How well do first-principles methods describe Ce2AuP2O (C2/m)?

Volume
- calculated, MACE-MPA-0 (machine-learned potential): 19.74 Å³/atom
- calculated, DFT-PBEsol: 18.91 Å³/atom
- measured: 20.25 Å³/atom (293 K, diffraction)